Within PBE+D3(BJ), trigonal Hf3S3Te2Se (space group No. 157) (-2% [11-20] uniaxial strain) is found to have a length of lattice vector a of 6.417 angstrom, a unit cell dimension c of 6.204 angstrom, a volumetric mass density of 7.338 g/cc, a mean NN distance of 2.611 angstrom, a shortest bond length from S to its first coordination sphere of 2.516 angstrom and a distance from sulfur to the furthest atom in its first coordination sphere of 2.538 angstrom.

Experiment gives unstrained NbAs (tetragonal NbAs-type, I41md) a = 3.452, c = 11.673 Å (300 K, powder XRD). Experiment gives unstrained NbAs (tetragonal, I41md) a density of 7.93 g/cm³. NbAs (space group I41md) (-2% biaxial strain in the (001) plane) was studied in PBEsol, where its length of lattice vector a equals 3.370 angstrom, its unit cell dimension c equals 11.85 angstrom, its volumetric mass density equals 8.282 g/cc, its mean NN distance equals 2.582 angstrom, its shortest bond length from As to its first coordination sphere equals 2.582 angstrom and its distance from arsenic to the furthest atom in its first coordination sphere equals 2.591 angstrom.

Within PBE, trigonal CdAl2HfO6 (space group No. 164) is found to have a length of lattice vector a of 3.405 angstrom, a unit cell dimension c of 11.45 angstrom, a volumetric mass density of 6.365 g/cc, a mean NN distance of 1.922 angstrom, a shortest bond length from Hf to its first coordination sphere of 2.127 angstrom and a distance from hafnium to the furthest atom in its first coordination sphere of 2.355 angstrom.

monoclinic manganese thiochromite (space group No. 12) (-1.2% [010] uniaxial strain) was studied in PBEsol, where its length of lattice vector a equals 12.44 angstrom, its b lattice parameter equals 3.370 angstrom, its unit cell dimension c equals 5.933 angstrom, its volumetric mass density equals 4.375 g/cc, its mean NN distance equals 2.339 angstrom and its shortest bond length from Mn to its first coordination sphere equals 2.410 angstrom.